DFT results

Crystal; Symmetry; Case; Method; Remark; Result; expt.
BaLa2SnO6; P21/c; (001) surface, 8.7 Å film; HSE06; -; surface energy 1.13 J/m2; -
BaMg2O8P2; P-3; -; HSE06; -; calculated smallest direct gap 6.649 eV; -
NiTe (nickel(II) telluride); R3m; Se substitutional on Te (Se_{Te}), 1 out of 15; mBEEF; doubtful: it includes the strain energy of another functional's geometry; substitution energy 0.17 eV; -
IrCu3; P63/mmc; -; HSE06; -; density of states within about 0.2 eV of the Fermi level 0.506 states/eV per atom; -
AgIn4; I4/mmm; -; r2SCAN+D4; doubtful: it includes the strain energy of another functional's geometry; energy of formation 0.01 eV/atom; -
PtSbSe; Pmn21; -; PBEsol; -; volume 22.1 Å³/atom; -
PtS3SeTi; Cm; neutral S monovacancy (V_{S}) (site 1 of 3), 36 atoms/cell; r2SCAN+D3(BJ); -; "mean outward shift of the defect site's first shell of neighbours 0.158 Å; largest shift of a host atom 0.237 Å"; -
MgPd4Y3; P4/mmm; neutral B interstitial (B_{i}), 32 atoms per supercell, pure elements as reference; PBEsol; -; defect formation energy 1.20 eV; -
TaV2; P63/mmc; -; MACE-MPA-0 (machine-learned potential); -; volume 15.2 Å³/atom; TaV2 (Fd-3m): volume = 15.29 Å³/atom (diffraction)
Ag2GaS3; Cc; Se substitutional on S (Se_{S}) (site 3 of 3), 1 out of 24; r2SCAN+D4; -; density of states within about 0.4 eV of the Fermi level 0.507 states/eV per atom; -
Ga4Al2NP5; P3m1; neutral Ga vacancy (site 1 of 4), 36-atom cell; r2SCAN; doubtful; net spin moment of the cell 1.007 μB; -
GeScTe3; P21/m; ultrathin sheet, N = 2 layers; LDA; -; calculated band gap 0.00 eV; -